1. In4AlPAs4 (space group I-4m2), Si substitutional on As (next to 2 Al and 2 In), 1/12 substitution: r²SCAN lattice constant a 4.217 Å, lattice constant c 30.05 Å, mean distance from the doped site to its 4 nearest neighbours 2.520 Å, change in volume per atom 0.047 %
2. EuZnSbF, (100) film, approx. thickness 8 Å, P instead of the outermost Sb: r²SCAN net moment 1.75 μB per atom
3. MgPb4S4Se (space group Cm): HSE06 lattice constant a 7.165 Å, lattice constant b 12.41 Å, lattice constant c 17.26 Å
4. Ba8CaSe3Te6 (space group P31m): HSE06 volume 40.0 Å³ per atom
5. Pb5CdS6 (space group P-3m1), (10-10) face, thickness t = 7.1 Å: r²SCAN ionization potential 5.23 eV
6. AlIn3NPAs2 (space group Pmm2): HSE06 (remark: doubtful: it includes the strain energy of another functional's geometry) energy of formation -0.24 eV per atom
7. B20 PtAl, Cr substitutional on Al, 1/16 substitution: r²SCAN substitution energy 2.00 eV
8. Rb2CdNiF6 (space group Fm-3m), In substituting for Ni, 1 in 4: LDA (remark: not the ground state) net spin moment of the cell 5.098 μB, largest spin moment on one atom 1.502 μB
9. RuFeAl2 (space group Fm-3m), Si substitutional on Al, 1/16 substitution: PBEsol+DMFT (remark: doubtful: the result may owe much to the strain of another method's geometry) largest lasting moment of a d shell in the paramagnet 1.560 μB, largest instantaneous moment of a d shell 2.123 μB
10. BiRu2AlO6 (space group R3), In substitutional on Al, 1/4 substitution: AM05 (remark: doubtful: it includes the strain energy of another functional's geometry) substitution energy 3.60 eV
11. Sr2Zn4AlSn3 (space group C222), Ga substitutional on Zn (site 2 of 3), 1/12 substitution: HSEsol density of states within about 0.4 eV of the Fermi level 0.189 states/eV per atom
12. Pd2AuCu2 (space group Cmcm): vdW-DF3-opt2 volume 14.1 Å³ per atom
13. CuF3 (space group Im-3), Cd substitutional on Cu, 1/8 substitution: r2SCAN+D3(BJ) substitution energy -1.09 eV
14. FrYPo2 (space group P6_3/mmc), neutral H interstitial, pure-element reservoirs, 32-atom supercell: PBEsol defect formation energy 1.21 eV
15. Ir4Mg3Si (space group Fmmm): PBEsol density of states within about 0.4 eV of the Fermi level 0.413 states/eV per atom
16. FeCoPd2AsP (space group I2_12_12_1): r²SCAN transverse speed of sound in a polycrystal 2.369 km/s, elastic Debye temperature 336.3 K
17. Ti6CSb (space group R-3), Bi substitutional on Sb, 1/4 substitution: LDA density of states within about 0.4 eV of the Fermi level 0.874 states/eV per atom
18. ilmenite-type MgGeO3, Pt substitutional on Mg, 1/8 substitution: r²SCAN onset of strong absorption (10 per μm) 4.471 eV, reflectance at 589 nm 10.36 %, refractive index at 589 nm 1.949, extinction coefficient at 589 nm 0.006, refractive index at 193 nm 2.028, extinction coefficient at 193 nm 0.352
19. MnNi2 (space group I41/amd): MACE-MPA-0 (machine-learned potential) volume 11.7 Å³ per atom
20. MgZn3Sn2O8 (space group C2/m), neutral O-site vacancy (next to 1 Mg, 2 Sn and 1 Zn), pure-element reservoirs, 28-atom supercell: MACE-MPA-0+D3(BJ) (machine-learned potential) defect formation energy 5.19 eV
21. Y2GaSi2 (space group P4/mbm), neutral Y antisite on the Ga site, 30 atoms/cell: r²SCAN mean outward shift of the defect site's first shell of neighbours 0.006 Å, largest shift of a host atom 0.108 Å
22. SiTe (space group Cmc2_1), sheet, thickness of 2 layers: rev-vdW-DF2 electron affinity 4.18 eV
23. Y3MoO6 (space group R-3), Ti substitutional on Y, Ti doping level: 8.33%: PBEsol net spin moment of the cell 11 μB, largest spin moment on one atom 1.807 μB
24. LaAg5Zn7 (space group C2), (100) face, thickness t = 4.6 Å: PBEsol mean distance to the nearest neighbour 2.622 Å, distance between the film's outermost nuclei 4.317 Å, shortest distance between two atoms 2.557 Å
25. MgNiO2 (space group Pmmm), F substitutional on O (next to 4 Mg and 2 Ni), 1/24 substitution: DD-RSH-CAM (remark: doubtful: the moment doesn't fit the electron count, so bands are partly filled on this k-mesh) calculated widest gap near the Fermi level 3.171 eV, calculated gap between filled and empty levels 0.000 eV, net spin moment of the cell 0.750 μB, largest spin moment on one atom 1.819 μB
26. Mn3Co5Ni2 (space group P4/mmm), (110) face, thickness t = 5.2 Å: HSE06 (remark: not the ground state) density of states within about 0.2 eV of the Fermi level 0.221 states/eV per atom, spin polarisation near the Fermi level 10.85 %, largest spin moment on one atom 4.220 μB
27. Hf3ZrS4Se4 (space group P2/m), neutral Se-site vacancy (next to 1 Hf and 2 Zr), 24 atoms/cell: r2SCAN+D3(BJ) mean outward shift of the defect site's first shell of neighbours 0.038 Å, largest shift of a host atom 0.120 Å
28. Ti2RhC (space group R-3m), (11-20) surface, 4.4 Å film: r²SCAN mean distance to the nearest neighbour 2.183 Å, distance between the film's outermost nuclei 3.017 Å, shortest distance between two atoms 2.025 Å
29. Cd3ZnS3Te (space group P3m1), (11-20) face, thickness t = 8.3 Å: r2SCAN+SOC (remark: doubtful: it includes the strain energy of another functional's geometry) surface energy 0.22 J/m²
30. BiTaO4 (space group Cm), (010) surface, 3.9 Å film: HSE06 calculated smallest direct gap 4.657 eV [lab value: bulk BiTaO4 (P-1): band gap = 3.06 eV (powder, UV-vis diffuse reflectance)]
31. Rb2PdI6 (space group Fm-3m), Ba substituting for Rb, 1 in 8: r²SCAN mean distance from the doped site to its 12 nearest neighbours 3.895 Å, change in volume per atom -1.903 %
32. Ca8Rh (space group Fm-3m), (111) face, thickness t = 19.1 Å: PET-OMat-S (machine-learned potential) surface energy 0.29 J/m²